First-principles data

Task: estimate the r2SCAN+rVV10 result for Mg1 Te3 Zn2 [Cmc21].
Answer: shear modulus of elasticity 19 GPa and elastic modulus 51 GPa

Q: What does r2SCAN+U, Reuss's bound at 300 K give for Cu1 Na4 O3 [Cc]?
A: The r2SCAN+U Reuss bulk modulus B_R at 300 K is 48.5 GPa.

Q: What does r2SCAN+DMFT at 600 K with a fixed double counting, paramagnetic, with an assumed rate for phonons give for Fe1 Mn3 [Pmmm]?
A: The electrical resistivity at 600 K from dynamical mean-field theory is 99 uOhm cm and the paramagnetic DMFT Seebeck coefficient at 600 K is 0.0 μV K⁻¹.

Task: estimate the a learned potential, quasi-harmonic to first order, on a structure that the potential relaxed and DFT didn't result for Ru2 Sc1 Zr1 [Fm-3m].
Answer: mean linear thermal expansivity at 300 K calculated with a machine-learned force field (MLFF) 7.1 ppm/°C, average linear CTE (300–1000 K, MLIP) 7.5 ppm/°C, Grüneisen γ (300 K, ML potential) 1.62, thermal pressure coefficient at 300 K from a machine-learning potential 3.75 MPa/K, linear thermal expansion coefficient along the a axis at 300 K from a machine-learning potential 7.1 ppm/°C and linear thermal expansion coefficient along the b axis at 300 K from a machine-learned potential 7.1 ppm/°C

Task: estimate the r2SCAN+U result for Na3CuFe2O6 [C2/m].
Answer: mass per unit volume 4.51 g/cm3 and decomposition energy ΔE_d (compound minus competing phases) 16 meV atom⁻¹

Q: What does r2SCAN+rVV10 give for As1 Mg1 P1 Si1 [I212121] (remark: without LO-TO splitting)?
A: The highest Γ-point phonon frequency is 469 cm-1.

Task: estimate the r2SCAN+rVV10 result for MgCdTeSe [R3m].
Answer: phonon thermal conductivity κ_ph in the direction where it is highest, from the Boltzmann equation with r2SCAN at 300 K 7.05 W/m-K

Task: estimate the r²SCAN result for Al2 Li6 Mg1 [R-3m].
Answer: charge-current spin polarization P_j (majority spin positive) 0.00 %, minimum directional plasma frequency 4.29 eV, max. eigenvalue of the ω_p tensor 5.35 eV, electron mean free path–resistivity product λρ_0 16.9 10⁻¹⁶ Ω m², resistivity–mean free path product along the most favorable axis 13.2 10⁻¹⁶ Ω m² and worst-axis ρλ product 19.7 10⁻¹⁶ Ω m²

Q: What does r²SCAN give for pyrochlore gadolinium zirconate (211)?
A: The E_surf is 1.6 J m⁻².

Q: What does G0W0@r2SCAN give for Ga4Se3S [P63mc]?
A: The smallest principal electron effective mass (G₀W₀) is 0.23 m_0 and the maximum eigenvalue of the G0W0 electron effective mass tensor is 0.34 m_0.

Q: What does HSE06 give for Al1 Cu1 S1 Se1 [I212121]?
A: The calculated bandgap energy is 2.6 eV.

Task: estimate the r2SCAN+rVV10 result for Ag1 Ca1 (150) [Cmcm].
Answer: work function 3.0 eV

In experiments on MgGeO3 (Pbca), the optical gap is 5.68 eV (polycrystal, 295 K, diffuse reflectance).
Task: estimate the an optimally tuned hybrid with spin-orbit coupling result for ilmenite-type magnesium metagermanate.
Answer: calculated bandgap energy 7.1 eV

Task: estimate the r2SCAN+U result for Fe1 Mn1 O6 Y2 [P21/c].
Answer: bulk modulus B 179 GPa

Q: What does r2SCAN+U give for monoclinic ferric orthophosphate (11-1)?
A: The ionization potential (IP) is 7.7 eV.

Task: estimate the r2SCAN+DMFT at 600 K with no U on the anions result for orthorhombic perovskite ScVO3 (remark: as a metal, which may be false).
Answer: DMFT optical conductivity integrated up to 0.5 eV, normalized to the band-structure value 4 %, T_vis of a 10 nm metal film from DMFT 85 %, DMFT solar absorptance of a flat metal surface 83 %, DMFT-calculated linear absorption coefficient for 633 nm light 4.5 per μm, DMFT reflectance at 633 nm 16 % and paramagnetic-phase gap from DMFT optics 0.0 eV

Task: estimate the Boltzmann equation in r2SCAN result for ordered Mg0.5Cd0.5O [R-3m].
Answer: Wigner coherence term as a fraction of the total lattice thermal conductivity at 300 K (r2SCAN, Boltzmann transport) 3.80 %, anisotropy factor κ_lat(max)/κ_lat(min) at T = 300 K from the BTE with the r2SCAN meta-GGA 1.12, minimum over directions of the lattice thermal conductivity κ_l at 300 K from r2SCAN Boltzmann transport 8.10 W/m-K, average phonon linewidth-to-frequency ratio at 300 K from the Boltzmann transport equation with r2SCAN 2.55 % and κ_l,avg (300 K, phonon BTE, r2SCAN) 8.73 W/m-K

Task: estimate the r²SCAN result for Ba3 Mg2 O14 Si4 Sr1 [Cm].
Answer: mass per unit volume 4.12 g/cm3, decomposition energy ΔE_d (compound minus competing phases) 1 meV atom⁻¹ and cohesion energy 6.13 eV per atom

As measured, B6P (R-3m) has a band gap of 3.3 eV (boron carbide type, 300 K, indirect, E perpendicular to c, optical absorption).
Task: estimate the HSE06 result for boron subphosphide [R-3m].
Answer: calculated bandgap energy 3.2 eV

Q: What does r²SCAN give for fergusonite LuNbO4 [C2/c]?
A: The BTE-calculated LTC along the a axis at 300 K using r2SCAN is 5.43 W/m-K, the phonon thermal conductivity along b at 300 K from r²SCAN Boltzmann transport calculations is 4.04 W/m-K, the lattice thermal conductivity κ_L in the c direction at 300 K from the phonon BTE with the r2SCAN functional is 5.29 W/m-K, the phonon MFP at 50% of cumulative κ_L at 300 K from the Boltzmann transport equation with r2SCAN is 19.7 nm, the lattice contribution to the thermal conductivity at 300 K (directional average, single isotope per element, r2SCAN + BTE) is 4.95 W/m-K and the 4ph scattering rate Γ_4ph normalised by the total rate for heat-carrying modes at 300 K (BTE with r2SCAN force constants) is 6.9 %.

Task: estimate the r2SCAN with independent particles and PBE0's gap, at long wavelengths result for pyrochlore Y2Hf2O7 [Fd-3m] (gap: own, wavelength: 589, thickness: 500).
Answer: zero-frequency IPA refractive index n(0) 1.939 and independent-particle birefringence Δn in the long-wavelength limit 0.000

In the lab, In0.5Al0.5P (alloy, F-43m) shows a smallest direct gap of 2.69 eV (film, 5 K). In the lab, In0.5Al0.5P (zincblende random alloy, F-43m) shows a smallest direct gap of 2.6 eV (film, low-temperature optical absorption).
Q: What does HSE06 give for ordered In0.5Al0.5P [P-4m2]?
A: The calculated smallest valence-to-conduction band separation at the same k-point is 2.48 eV, the calculated energy gap including spin-orbit interaction is 2.21 eV, the mass per unit volume is 3.69 g/cm3 and the decomposition energy ΔE_d (compound minus competing phases) is 16 meV atom⁻¹.

Task: estimate the r²SCAN result for Ga2AlAsSe3 [Cm].
Answer: phonon thermal conductivity κ_ph in the direction where it is highest, from the Boltzmann equation with r2SCAN at 300 K 15.04 W/m-K

Task: estimate the Meep, on r2SCAN+rVV10 result for Ba1 Sb2 Sn1 [Pnma].
Answer: wire-grid polarisation extinction ratio for 193 nm light 8.8 dB and wire-grid transmittance T at λ = 193 nm 26 %